Computed values

orthorhombic Bi2La in Cmmm
functional: PBE+D3(BJ)
density of electronic states g(E) within roughly 0.2 eV on either side of the Fermi level: 0.526 states/eV per atom

CdZn4S4Te in R3m, -2% biaxial strain in the (0001) plane
functional: DFT-PBE
strain along the (0001) plane normal: 1.286 %

AlW3Mo4 in P2, +1.2% shear strain between [010] and [100]
functional: PET-MAD-S 1.6 (machine-learned potential)
strain-induced change in total energy: 0.669 meV per atom
σ_shear: 1.191 GPa

hexagonal WNbS4 in P-6m2
functional: GFN1-xTB (tight binding)
bulk elastic modulus: 57 GPa

rhombohedral ordered Sn0.1Ge0.7Si0.2 in R3m, +0.75% biaxial strain in the (0001) plane
functional: vdW-DF
remark: doubtful
density of electronic states g(E) within roughly 0.2 eV on either side of the Fermi level: 0.031 states/eV per atom

tetragonal NiCo2Fe2 in I4mm
functional: DFT (LDA)
enthalpy of formation: 0.00 eV/atom

Rh in Fm-3m
functional: GFN1-xTB (tight binding)
G_H: 83.96 GPa
Hill Young's modulus E_H: 219.9 GPa
c11: 296.6 GPa
c12: 140.0 GPa
c44: 87.93 GPa
Voigt-Reuss-Hill Poisson ratio ν_VRH: 0.309
experiment: shear modulus 150 GPa (298 K), Young's modulus 372 GPa (298 K), C11 412.6 GPa (single crystal, 300 K), C12 194 GPa (fcc, 300 K), C44 184 GPa (single crystal), Poisson's ratio 0.27

Se in Pm-3m, at 1 GPa
functional: DFT-r2SCAN
density of electronic states g(E) within roughly 0.2 eV on either side of the Fermi level: 0.468 states/eV per atom
mean carrier speed at the Fermi energy: 16.50 10⁵ m/s
ΔH relative to C2/m: 20.02 meV per atom

In3Ag5O4 in Cm
functional: DFT-PBEsol
cell volume per atom: 18.5 Å^3/atom

spinel Ga2MnO4
functional: DFT-PBEsol
maximum site-projected spin moment: 4.335 μ_B
experiment: ordered moment 3.6 μB (cubic, for Mn, 4.2 K)

trigonal Zn2SrSb2 in P-3m1
functional: WC
remark: doubtful
density of electronic states g(E) within roughly 0.2 eV on either side of the Fermi level: 0.043 states/eV per atom

monoclinic WNiO4 in P2/c, -2.4% uniaxial strain along [100]
functional: CHGNet 0.3.0 (machine-learned potential)
cell volume per atom: 11.1 Å^3/atom
experiment: unstrained WNiO4 (P2/c): volume 10.65 Å³/atom (diffraction)

monoclinic SnGa2Cd3O8 in Cm, +2.4% biaxial strain in the (001) plane
functional: DFT (LDA)
longest Cd bond length in the first coordination shell: 2.853 Å
strain along the (001) plane normal: -2.984 %

rhombohedral VNbTaZrC4 in R3m
functional: PET-OMat-S (machine-learned potential)
enthalpy of formation: -0.61 eV/atom

AlV4C3 MAX phase in P6_3/mmc
functional: DFT-PBE
unit-cell edge length a: 2.926 Å
unit-cell edge length c: 22.81 Å
ρ_calc: 5.239 g/cc
average nearest-neighbour interatomic distance: 2.126 Å
minimum distance from C to its nearest neighbors: 1.999 Å
longest C bond length in the first coordination shell: 2.096 Å
experiment: a = 2.93, c = 22.74 Å, density 5.16 g/cm³ (theoretical density from lattice parameters)

Lu2ScAlO6 in I4/m
functional: DFT-r2SCAN
remark: doubtful
hole conductivity effective mass (directional harmonic mean): 1.378 m_0

orthorhombic ordered Hf0.25Zr0.375Ti0.375Si in Pmm2, at 6 GPa
functional: DFT-r2SCAN
cell volume per atom: 16.0 Å^3/atom

trigonal HfSrS3 in P3m1
functional: GW (G0W0 from PBE)
calculated smallest direct gap: 2.692 eV

trigonal AlB2As2P in P3m1
functional: DFT-PBEsol
density of electronic states g(E) within roughly 0.4 eV on either side of the Fermi level: 0.122 states/eV per atom

cubic NiRbF3 in Pm-3m
functional: mBJ
net magnetic moment μ: 0.00 μ_B/atom
experiment: NiRbF3 (6H, P63/mmc): saturation moment per atom 0.152 μB

RbSO2F in P21/m, +2% biaxial strain in the (001) plane, other dimensions held
functional: HSE06@PBE
calculated band gap E_g: 5.77 eV

monoclinic SnTeClI in Cm
functional: DFT-r2SCAN
density of electronic states g(E) within roughly 0.4 eV on either side of the Fermi level: 0.182 states/eV per atom

tetragonal Sn3CuO4 in P4mm, at 3 GPa
functional: DFT (LDA)
density of electronic states g(E) within roughly 0.2 eV on either side of the Fermi level: 0.212 states/eV per atom

hexagonal MoHfN2 in P-6m2, +0.8% biaxial strain in the (10-10) plane
functional: DFT-PBE
density of electronic states g(E) within roughly 0.2 eV on either side of the Fermi level: 0.279 states/eV per atom
mean carrier speed at the Fermi energy: 2.346 10⁵ m/s

rhombohedral ordered In0.5Al0.5Sb in R3m, at 4 GPa
functional: PBE0@PBE
calculated band gap E_g: 1.89 eV

hexagonal ordered CdS0.5Se0.5 in P-6m2, +2.4% biaxial strain in the (0001) plane
functional: DFT-r2SCAN
strain along the (0001) plane normal: -1.821 %

hexagonal VZrN2 in P-6m2
functional: PET-OMAD-S (machine-learned potential)
bulk elastic modulus: 224 GPa

TaHfSi2 in Pmmn, on the lattice of ZrHfSi2
functional: DFT-PBEsol
density of electronic states g(E) within roughly 0.2 eV on either side of the Fermi level: 0.469 states/eV per atom

tetragonal TiAl2SrO6 in P4/mmm, on the lattice of SrAl2HfO6
functional: revTPSS
hole conductivity effective mass (directional harmonic mean): 0.614 m_0

monoclinic MgBe3O4 in Pm
functional: DFT-PBE
remark: doubtful
hole conductivity effective mass (directional harmonic mean): 2.594 m_0

monoclinic In2ScBN4 in C2/m
functional: DFT (LDA)
average electron effective mass: 0.14 m_0

monoclinic ordered WNbSe3.5Te0.5 in Pm
functional: r2SCAN+D3(BJ)
mean bond length between the Nb site and its 6 nearest neighbours: 2.602 Å